Calculated properties

With r²SCAN, we obtain for Ag3VO4 (I-42m) a volume of 15.2 Å³ per atom. In experiments on Ag3VO4 (C2/c), the volume is 14.58 Å³/atom (100 K, diffraction). Calculations on ZnCdSeS (R3m) with r²SCAN yield an energy of formation of -0.79 eV per atom. Calculations on the (01-12) facet of IrRhS3 (R-3) with r2SCAN+rVV10 yield a surface energy of 1.18 J/m². With r²SCAN, we obtain for VNb2C2 (C2/m) a density of 7.09 g/cm³, an energy above competing phases of 39 meV/atom, a cohesive energy of 7.16 eV/atom and a states at Fermi level of 0.41 per eV per atom. With r²SCAN, we obtain for WTiSr2O6 (Fm-3m) a width of the clear window above the lowest plasmon of 1.07 eV, a width of the hyperbolic range of photon energy of 0.00 eV, a chroma C* of 80, a lightness L* of 55, a redness a* of 56 and a yellowness b* of 58. With r²SCAN, we obtain for the (212) facet of SnNi2Ti2 (P42/mnm) (no spin) a surface energy of 1.91 J/m². With r2SCAN+U, we obtain for Ni9O14 (C2/m) a largest atomic moment of 1.65 μB, a magnetisation of 0.00 T and a lead of parallel spins over the best other order of -83 meV per magnetic atom. With r²SCAN, we obtain for Re3CN (P-3m1) a net moment of 0.00 μB per atom.